RPBE+D3 run on rhombohedral ordered Sn0.5Si0.5C in R3m finished: calculated band gap = 0.98 eV
hybrid DFT (HSE06) run on trigonal InAl3P2As2 in P3m1, lattice fixed to that of GaAl3P2As2 finished: calculated band gap = 1.46 eV
HSE06@PBE run on Ca2SeSO6 in Pmn21, +1.2% biaxial strain in the (001) plane finished: calculated band gap = 5.78 eV
vdW-DF-cx run on monoclinic BST50 in Pm, -1.6% (100) biaxial strain finished: calculated band gap = 1.87 eV; vs expt.: Ba0.5Sr0.5TiO3 (alloy, Pm-3m): optical gap 3.96 eV (film)
GW (G0W0@PBE) run on In2GaAlO6 in P-6m2, at 9 GPa finished: calculated band gap = 3.56 eV
DFT-PBE run on rhombohedral InAl5N6 in R32 finished: calculated band gap = 2.14 eV
DFT-PBEsol run on IrRhCo2 in R-3m finished: calculated band gap = 0.00 eV
AM05 run on WAl in P-6m2, on the lattice of TiAl finished: calculated band gap = 0.00 eV
DFT-PBEsol run on hexagonal GaNbC2 in P63mc, lattice fixed to that of GaVC2 (remark: doubtful: the gap is so narrow that the bands may be crossed or inverted) finished: calculated band gap = 0.03 eV
MS2 run on hexagonal CeAuSn in P63mc finished: calculated band gap = 0.00 eV
GW (G0W0@LDA) run on trigonal YScGaN3 in P3m1 finished: calculated band gap = 1.78 eV
HSE06@PBE run on orthorhombic InGa2N3 in C2221 finished: calculated band gap = 1.87 eV
revPBE+D3 run on LiBO2 in P21/c finished: calculated band gap = 5.94 eV; vs expt.: optical gap 7.56 eV (vacuum-UV transmission cutoff)
r2SCAN+D4 run on rhombohedral BiAlO3, p = 2.5 GPa, P1 before relaxation finished: calculated band gap = 3.26 eV
HSE06@PBE run on hafnium diselenide, two-dimensional structure, uniaxially strained in-plane by +2.4%, normal to a shortest lattice vector, remaining dimensions unchanged finished: calculated band gap = 1.30 eV
HSE06@PBE run on calcium chloride, two-dimensional structure, +1.5% in-plane uniaxial strain perpendicular to the shortest lattice vector finished: calculated band gap = 7.58 eV
rSCAN run on 2H-niobium disulphide in P63/mmc, pressurized to 8 GPa finished: calculated band gap = 0.00 eV; vs expt.: NbS2 (P63/mmc) at ambient pressure: band gap 0 eV (a metal, no gap)
DFT (LDA) run on monoclinic Zr2Ti2Si3Ge in Pm, +2.4% (100) biaxial strain finished: calculated band gap = 0.00 eV
HSE06@PBE run on monoclinic ZnCdIn4Se8 in C2 finished: calculated band gap = 1.75 eV
mBJ run on Li2BiSbS4 in Pmma (remark: doubtful: so small a gap may close between the k-points) finished: calculated band gap = 0.04 eV
HSE06@PBE run on SnGeSSe in Pmc21 finished: calculated band gap = 0.95 eV
DFT-PBEsol run on rhombohedral Hf2Zr2TiN5 in R-3m, -0.5% (0001) biaxial strain finished: calculated band gap = 0.00 eV
GW (G0W0@PBEsol) run on tetragonal GeTi3O8 in P-4m2 finished: calculated band gap = 3.80 eV
DFT-PBEsol run on Hf3TaS6Se2, sheet finished: calculated band gap = 0.00 eV
GLLB-SC run on trigonal ordered SnS1.5Se0.5 in P3m1 finished: calculated band gap = 1.33 eV
HSE06@PBE run on trigonal lithium metathioborate in P3m1, +1% strain applied along the [0001] axis finished: calculated band gap = 1.69 eV
PBEsol0 run on monoclinic MgZn2Te3 in Cm, +3% strain applied along the [100] axis finished: calculated band gap = 2.66 eV
AM05 run on tetragonal AgLi3H8N4 in I-4, -1.5% (001) biaxial strain finished: calculated band gap = 1.78 eV
PBEsol0 run on cubic ordered Ga0.25Al0.75N in P-43m, strained +3.6% in shear between [001] and [110] finished: calculated band gap = 5.12 eV; vs expt.: Ga0.25Al0.75N (alloy, wurtzite, P63mc): band gap 5.25 eV (film, 300 K, deep-UV photoluminescence)
DFT-PBEsol run on monoclinic cobalt monogermanide, -2.4% (001) biaxial strain finished: calculated band gap = 0.00 eV; vs expt.: unstrained CoGe (P213): band gap 0 eV (metallic, no gap)
r2SCAN+SOC run on HfMo3N4 in P-3m1 finished: calculated band gap = 0.00 eV
HSE06@PBE run on sphalerite (zinc sulphide), +0.5% (111) biaxial strain finished: calculated band gap = 3.35 eV; vs expt.: unstrained ZnS (zinc blende, F-43m): band gap 3.7 eV